SbAsSe$_3$ [P2$_1$/c, #14] by HSE06+D3 -> theoretical smallest direct gap 1.60 eV, theoretical band gap in the presence of spin-orbit coupling 1.31 eV, ρ 5.76 g/cm3, energy relative to competing phases 23 meV/atom
Mg15Zn4O19 [C2/m] by HSE06 -> theoretical smallest direct gap 5.47 eV, ρ 4.33 g/cm3, energy relative to competing phases 24 meV/atom
CaMgS2 [R-3m] by HSE06 -> theoretical smallest direct gap 4.68 eV, ρ 2.63 g/cm3, energy relative to competing phases 30 meV/atom
Cs$_6$RbSiAs$_7$S$_{15}$ [P1, #1] by HSE06 -> theoretical smallest direct gap 2.56 eV
LaInTeO$_6$ [P$\bar{3}$1c, #163] by HSE06 -> theoretical smallest direct gap 4.82 eV, theoretical band gap in the presence of spin-orbit coupling 4.77 eV
FeGa$_3$ [P4$_2$/mnm, #136] by r2SCAN -> theoretical smallest direct gap 0.89 eV
Lu2Ge2O7 [P41212] by HSE06 -> theoretical smallest direct gap 5.65 eV, theoretical band gap in the presence of spin-orbit coupling 5.64 eV
Ba2Si [Fm-3m] by HSE06 -> theoretical smallest direct gap 0.39 eV, theoretical band gap in the presence of spin-orbit coupling 0.33 eV, ρ 3.93 g/cm3, energy relative to competing phases 31 meV/atom
Zn$_4$GaSbSe$_8$ [P$\bar{4}$, #81] by HSE06 -> theoretical smallest direct gap 0.83 eV
SrPb$_2$Hf$_2$S$_7$ [Cmc2$_1$, #36] by r2SCANh -> theoretical smallest direct gap 2.11 eV, ρ 6.04 g/cm3, energy relative to competing phases 39 meV/atom
KGe$_2$(AsO$_4$)$_3$ [R$\bar{3}$, #148] by PBEsol -> theoretical smallest direct gap 2.80 eV
Na$_2$Sr(O$_2$)$_2$ [C2/m, #12] by HSE06 -> theoretical smallest direct gap 4.51 eV, theoretical band gap in the presence of spin-orbit coupling 4.37 eV, ρ 3.44 g/cm3, energy relative to competing phases 24 meV/atom
Mn$_2$SiO$_4$ [Pnma, #62] by HSE06 -> theoretical smallest direct gap 3.78 eV, ρ 4.13 g/cm3, energy relative to competing phases -25 meV/atom [measured: density 4.1 g/cm³ (tephroite)]
AlSbI$_4$Br$_2$ [P$\bar{1}$, #2] by HSE06 -> theoretical smallest direct gap 2.76 eV, theoretical band gap in the presence of spin-orbit coupling 2.47 eV
SrGeO$_3$ [P$\bar{1}$, #2] by HSE06 -> theoretical smallest direct gap 5.46 eV, theoretical band gap in the presence of spin-orbit coupling 5.38 eV, ρ 4.24 g/cm3, energy relative to competing phases 13 meV/atom [measured: SrGeO3 (cubic perovskite, Pm-3m): smallest direct gap 3.5 eV, band gap 2.7 eV; SrGeO3 (triclinic, P-1): density 4.47 g/cm³ (direct density measurement)]
Cu2BeSnSe4 [I-4] by HSE06 -> theoretical smallest direct gap 1.30 eV, theoretical band gap in the presence of spin-orbit coupling 1.23 eV, ρ 5.45 g/cm3, energy relative to competing phases -3 meV/atom